Simulation summary

* Li2SnN2 (P-3m1), +1.5% uniaxial strain along [0001], other dimensions held: PBE+D3 strain energy Es 1.337 meV atom⁻¹, uniaxial stress σ (positive in tension) 2.732 GPa
* SnSe, two-dimensional structure, under an in-plane biaxial strain of +4.8%: LDA electron affinity (EA) 3.98 eV
* ordered In₀.₅GaAl₀.₅O₃ (R3): PBEsol hole effective mass (harmonic mean over directions) 1.645 m₀
* Ge-I: PBE bulk modulus K 60 GPa [experiment: bulk modulus = 75.2 GPa (single crystal, 298 K, from single-crystal stiffnesses)]
* MoAl (Cmmm), +4.5% [100] uniaxial strain: PET-OMat-S (machine-learned potential) minimum optical phonon frequency ω_min at the Γ point (imaginary modes negative) 110.9 cm⁻¹
* altaite (PbTe), at 1 GPa: r2SCAN mean atomic volume 33.9 Å³/atom [experiment: PbTe (Fm-3m) at ambient pressure: volume = 29.18 Å³/atom (diffraction)]
* MgAu2Al (P63/mmc): r2SCAN (remark: doubtful: the k-mesh, or the interpolation on it, may be too coarse) density of states within about 0.2 eV of the Fermi energy 0.200 states/eV per atom
* ordered Ba₀.₅Sr₀.₅ZrO₃ (Cmmm): PBEsol heat of formation -3.40 eV atom⁻¹
* ordered Cd₀.₇₅Zn₀.₂₅S₀.₂₅Se₀.₇₅ (R3m): rev-vdW-DF2 theoretical lowest direct bandgap 0.561 eV
* ordered AlSb₀.₅As₀.₅ (P4̄m2): r2SCAN hole effective mass (harmonic mean over directions) 0.221 m₀
* ordered Sn₀.₁₂₅Ge₀.₈₇₅S₀.₂₅Se₀.₇₅ (Pm), under biaxial strain of +1.6% in the (001) plane, other dimensions fixed: rev-vdW-DF2 theoretical Eg 0.86 eV
* BiSbTe₃ (R3m), at 3 GPa: PBE+D3(BJ) (remark: doubtful: the gap is so narrow that the bands may be crossed or inverted) theoretical Eg 0.04 eV